First-principles data

Task: estimate the GGA-PBEsol result for a 2D sheet of ordered Sn0.5Ge0.5SSe.
Answer: theoretical band gap 0.4 eV

Task: estimate the GGA-PBE result for the (111) facet of vacancy-ordered double perovskite cesium hexachlorotellurate (Fm-3m, no. 225) (6.2 Å thin film).
Answer: theoretical band gap 2.9 eV
In experiments on bulk Cs2TeCl6 (Fm-3m), the optical gap is 2.51 eV (powder, optical absorption edge).

Q: What does HSE06@PBE give for the (100) surface of Ga2AlNP2 (Imm2) (3.6 Å film)?
A: The theoretical band gap is 2.0 eV.

Task: estimate the PBE+D3 result for the (100) facet of ordered Ge0.5Si0.5O2 (C2/m, no. 12) (13.1 Å thin film).
Answer: theoretical band gap 0.4 eV

Q: What does vdW-DF-cx give for C14 Laves phase CaLi2?
A: The theoretical band gap is 0.0 eV.

Task: estimate the r2SCANh result for ordered ZnS0.25Se0.75 (R3m, no. 160).
Answer: theoretical band gap 2.6 eV

Q: What does GGA-PBEsol give for the (001) facet of pyrite-type platinum diphosphide (8.6 Å thin film)?
A: The theoretical band gap is 0.0 eV.

Q: What does HSE06@PBE give for ordered Ga0.2Al0.8P0.6As0.4 (Imm2, no. 44)?
A: The theoretical band gap is 2.1 eV.

Task: estimate the GGA-PBE result for the (100) surface of GaPO4 (I-4) (9.9 Å film).
Answer: theoretical band gap 3.3 eV
In the lab, bulk GaPO4 (P3121) shows a band gap of 7.1 eV.

Task: estimate the GGA-PBEsol result for a (001) slab of NbC (niobium(IV) carbide) (about 11 Å thick, with titanium in place of the outermost niobium).
Answer: theoretical band gap 0.0 eV

Task: estimate the HSE result for the (11-20) facet of MgZn2Se3 (P3m1, no. 156) (4.1 Å thin film).
Answer: theoretical band gap 3.5 eV

Task: estimate the HSE06@PBE result for Ta2O5 (tantalum(V) oxide) (Pmmn, no. 59).
Answer: theoretical band gap 4.0 eV
Measurements on Ta2O5 (phase not stated) find a band gap of 4.0 eV (n-type).

Task: estimate the LDA result for the (11-20) facet of Si3Ge2Sn (P3m1, no. 156) (hydrogen-terminated film, 6.0 Å thick).
Answer: theoretical band gap 1.4 eV

Task: estimate the HSE06@PBE result for ordered SnS1.5Se0.5 (C2/m, no. 12).
Answer: theoretical band gap 1.8 eV

Task: estimate the HSE06@PBE result for CdCl2 (cadmium(II) chloride) (P-4m2, no. 115).
Answer: theoretical band gap 4.3 eV
In experiments on CdCl2 (R-3m), the band gap is 6.4 eV (single crystal, near-normal-incidence reflectance).

Task: estimate the GGA-PBEsol result for the (11-20) surface of GaN (R-3m) (6.3 Å film).
Answer: theoretical band gap 0.6 eV
Measurements on bulk GaN (P63mc) find a band gap of 3.4 eV (bulk).

Q: What does RPBE give for NaLaOSe (R3m, no. 160)?
A: The theoretical band gap is 2.3 eV.

Q: What does GGA-PBE give for the (10-10) facet of dhcp cobalt (8.6 Å thin film)?
A: The theoretical band gap is 0.0 eV.
Measurements on bulk Co (phase not stated) find a band gap of 0 eV (a metal, no gap).

Q: What does PBE0+D3(BJ) give for WN2 (P-6m2)?
A: The theoretical band gap is 2.4 eV.

Task: estimate the GGA-PBE result for NaCr2S4 (P2/m, no. 10).
Answer: theoretical band gap 0.0 eV

Q: What does GW (G₀W₀@PBE) give for C (Fd-3m)?
A: The theoretical band gap is 5.4 eV.
Experimentally, it has a band gap of 5.5 eV (diamond, 300 K).

Task: estimate the HSE06@PBE result for InGaO3 (R3c).
Answer: theoretical band gap 3.3 eV
Experimentally, InGaO3 (β-Ga2O3 type, C2/m) has a band gap of 3.3 eV (approximate).

Task: estimate the PBE0@PBE result for the (100) facet of ZnO (zinc(II) oxide) (P42/mnm, no. 136) (5.6 Å thin film).
Answer: theoretical band gap 4.0 eV
Experimentally, bulk ZnO (hexagonal) has a band gap of 3.3 eV (298 K, direct, approximate).

Q: What does LAK give for the (11-20) facet of wurtzite aluminum nitride (P63mc, no. 186) (9.3 Å thin film)?
A: The theoretical band gap is 3.6 eV.
When bulk AlN (adamantine, P63mc) is measured, the band gap is 6.2 eV (300 K).